First-principles data

DFT-LDA gives HgRu<sub>3</sub>C (Pm-3m) (using the Fe<sub>3</sub>HgC cell parameters) a D(E) averaged from about 0.2 eV below to about 0.2 eV above E<sub>F</sub> of 0.941 states/eV per atom.
r2SCANh gives GeSb2Se4 (R3m) a calculated electronic band gap of 0.46 eV.
DFT (PBEsol) predicts that PtTiZr<sub>2</sub>Si<sub>4</sub> (Pm) (-2% isotropic strain within the (001) plane) has a strain energy E<sub>s</sub> of 6.386 meV/atom and a mean in-plane stress σ<sub>∥</sub> (positive = tensile) of -3.518 GPa.
DFT-LDA gives TiZrSi<sub>2</sub> (Cmmm) a mean atomic volume of 15.6 Å³/atom.
r2SCAN meta-GGA gives PtPd<sub>2</sub>Co (P2/m) a D(E) averaged from about 0.2 eV below to about 0.2 eV above E<sub>F</sub> of 0.964 states/eV per atom, a mean carrier speed at the Fermi energy of 3.547 10⁵ m/s, an electron spin polarization in an energy window around E<sub>F</sub> of -51.68 % and a largest single-site spin moment (m<sub>max</sub>) of 2.220 μ_B.
DFT (PBEsol) predicts that SnBaO<sub>3</sub> (Cmmm) (using the PbSnO<sub>3</sub> cell parameters) has an average nearest-neighbor distance of 2.213 Å and a ⟨d⟩ from the Ba site to its 5 NNs of 2.890 Å.
DFT-LDA gives GeSiS<sub>4</sub> (P-4m2) a Hill shear modulus of 19.84 GPa, a Hill-averaged Young's modulus of 50.80 GPa, an elastic constant C<sub>11</sub> of 166.8 GPa, an elastic constant C<sub>12</sub> of -1.07 GPa and an elastic constant C<sub>13</sub> of 15.58 GPa.
MACE-MPA-0 (machine-learned potential) gives α-Co (P6<sub>3</sub>/mmc) (uniaxial strain ε = +1% along [0001]) a mean atomic volume of 10.9 Å³/atom. As measured, unstrained Co (P63/mmc) has a volume of 11.07 Å³/atom (diffraction).
PET-OMat-S (machine-learned potential) predicts that Ni<sub>5</sub>Co<sub>5</sub>HfCa (Cmm2) (uniaxial strain ε = -3.6% along [010]) has a strain energy E<sub>s</sub> of 9.644 meV/atom and a stress along the uniaxial loading direction (positive for tension) of -6.681 GPa.
LAK gives CrCdO<sub>4</sub> (I4<sub>1</sub>/amd) (remark: doubtful: it includes the strain energy of another functional's geometry) an E<sub>f</sub> of -1.69 eV/atom.
PW91 gives LaHfCoAu (Amm2) an E<sub>f</sub> of -0.27 eV/atom.
DFT (PBEsol) gives Ge<sub>3</sub>Si<sub>3</sub>N<sub>8</sub> (P-6) (uniaxial strain ε = +0.5% along [0001]) a length of lattice vector a of 7.827 Å, a lattice parameter c of 3.010 Å, a density ρ of 4.307 g cm⁻³, an average nearest-neighbor distance of 1.767 Å, a shortest N–X distance (X in the first shell) of 1.736 Å and a maximum distance from N to its first-shell neighbors of 1.857 Å.
DFT-LDA gives InBP<sub>2</sub> (P-3m1) a D(E) averaged from about 0.2 eV below to about 0.2 eV above E<sub>F</sub> of 0.345 states/eV per atom.
DFT (PBEsol) gives ZnMgSe<sub>2</sub> (Pmn2<sub>1</sub>) (remark: without LO-TO splitting) a highest Γ-point phonon frequency of 296 1/cm.
PET-OMat-S (machine-learned potential) predicts that cubic TiCaO<sub>3</sub> has a lowest ω<sub>opt</sub>(Γ) (< 0 if imaginary) of -144.8 1/cm.
SCAN predicts that cubic RbPbBr3 (Pm-3m) has a hole eff. mass (directional harmonic avg.) of 0.160 m0.
rev-vdW-DF2 predicts that Sn<sub>2</sub>OF<sub>2</sub> (C2/m) (+1% equibiaxial strain in (001), other strain components zero) (remark: doubtful: the k-points may have missed a band edge, or a crossing of bands) has a hole eff. mass (directional harmonic avg.) of 1.078 m0.
DFT (PBE) gives NiCu<sub>2</sub>Co (Cm) (remark: doubtful: it includes the strain energy of another functional's geometry) an E<sub>f</sub> of 0.10 eV/atom.
DFT-LDA predicts that Cr<sub>2</sub>PBr<sub>2</sub>I (Pmm2) (ferromagnetic (110) planes stacked antiferromagnetically) has a net magnetization of 0.00 Bohr magnetons per atom.
GW (G0W0@PBE) predicts that AlGaN<sub>2</sub> (P3m1) has a calculated minimum vertical band gap of 3.835 eV.
rev-vdW-DF2 gives WMoO6 (P21/m) (P21/m order with 33% unlike pairs) a density ρ of 6.124 g cm⁻³, an average nearest-neighbor distance of 1.788 Å, a length of lattice vector a of 3.842 Å, a lattice parameter b of 3.739 Å, a lattice parameter c of 14.19 Å and a conventional unit cell angle β of 91.68 °.
DFT-LDA predicts that Al<sub>2</sub>SeS (R3m) (under 3 GPa pressure) has a mean atomic volume of 20.8 Å³/atom.
rSCAN predicts that Zr<sub>3</sub>HfN<sub>4</sub> (P-3m1) (ordering with P-3m1 symmetry, 25% of pairs unlike) has a D(E) averaged from about 0.4 eV below to about 0.4 eV above E<sub>F</sub> of 0.260 states/eV per atom.
r2SCAN meta-GGA gives Ta<sub>2</sub>S<sub>5</sub> (Cmmm) (under 3 GPa pressure) a D(E) averaged from about 0.2 eV below to about 0.2 eV above E<sub>F</sub> of 0.469 states/eV per atom.